Computed values

[DFT-r2SCAN] Li2AgAlF6 in R3: atomic volume = 11.0 A^3/atom
[DFT-r2SCAN] Al1 Rh1 Sc1 in Pnma: atomic volume = 16.9 A^3/atom
[DFT-r2SCAN] hexagonal lithium antimonide in P6_3/mmc: atomic volume = 19.7 A^3/atom; vs experiment: volume = 19.88 Å³/atom (diffraction)
[DFT-r2SCAN] Ge1 Ni2 Sc6 in Immm: atomic volume = 19.5 A^3/atom